{"formula": "C9H8N2S", "sg": "P43", "xc": "r2SCAN+rVV10", "mean atomic volume [Å³ per atom]": 10}
{"formula": "Cd(PF6)Cl", "sg": "P1", "xc": "r2SCAN+rVV10", "mean atomic volume [Å³ per atom]": 14}
{"formula": "cesium iodate (CsIO3)", "sg": "#160", "xc": "r2SCAN", "mean atomic volume [Å³ per atom]": 21, "observed": "volume = 20.37 Å³/atom (296 K, diffraction)"}
{"formula": "Li-Cd-Pb compound Li2CdPb", "sg": "#225", "xc": "r2SCAN", "mean atomic volume [Å³ per atom]": 20, "observed": "volume = 18.71 Å³/atom (diffraction)"}
{"formula": "Fe-Pd compound FePd2", "sg": "#164", "xc": "r2SCAN", "mean atomic volume [Å³ per atom]": 14}
{"formula": "W-Rh-Zn compound W2Rh9Zn", "sg": "#123", "xc": "r2SCAN", "mean atomic volume [Å³ per atom]": 14}
{"formula": "Mg-Zr-Ir compound MgZrIr2", "sg": "#123", "xc": "r2SCAN", "mean atomic volume [Å³ per atom]": 16}
{"formula": "KBaInSb2", "sg": "C2/m", "xc": "r2SCAN+rVV10", "mean atomic volume [Å³ per atom]": 40}